First-principles data

ordered Sn₀.₂₅Si₀.₇₅ in P3m1, No. 156; revTPSS; volume per atom: 23.5 Å³/atom
CuVOTe in P4/nmm; PBEsol; volume per atom: 15.2 Å³/atom
ordered Sc₀.₅Al₀.₅N in P4̄m2, No. 115; revTPSS; volume per atom: 12.5 Å³/atom
ordered Hf₀.₅Ti₀.₅O₂ in Pc, No. 7; LDA; volume per atom: 10.5 Å³/atom
Sc2AsPO8 in I-4m2; PBEsol; volume per atom: 10.9 Å³/atom
Al₂PtTa in Pmc2₁, No. 26; PET-OMat-S (machine-learned potential); volume per atom: 16.1 Å³/atom
Al₈NiCuMo₂ in P4/mmm, No. 123; EAM (force field); volume per atom: 20.0 Å³/atom
ReAgLiI₆ in R3, No. 146; rev-vdW-DF2; volume per atom: 32.5 Å³/atom
Al₃PtNiRu in C2/m, No. 12; PET-OMat-S (machine-learned potential); volume per atom: 13.4 Å³/atom
SnSb in I-4m2; optB88-vdW; volume per atom: 30.3 Å³/atom [experimental value: SnSb (Fm-3m): volume 28.79 Å³/atom (diffraction)]
zirconium nitride chloride (ZrNCl) in R3̄m, No. 166; r2SCAN+rVV10; volume per atom: 17.3 Å³/atom [experimental value: volume 17.29 Å³/atom (diffraction)]
potassium germanium iodide (KGeI₃) in R3m, No. 160; WC; volume per atom: 39.5 Å³/atom
In3Ga9TeSe2S9 in P31m; PBE+D3(BJ); volume per atom: 24.0 Å³/atom
rhombohedral boron nitride; LDA; volume per atom: 8.6 Å³/atom [experimental value: BN (F-43m): volume 5.91 Å³/atom (diffraction)]
Ga2Al2NAsP2 in Cm; PBE; volume per atom: 18.5 Å³/atom
BiAs₇ in R3m, No. 160; r2SCAN+D3(BJ) (remark: doubtful: it relaxed to a cell whose proportions differ from the given one's by over 8%); volume per atom: 24.4 Å³/atom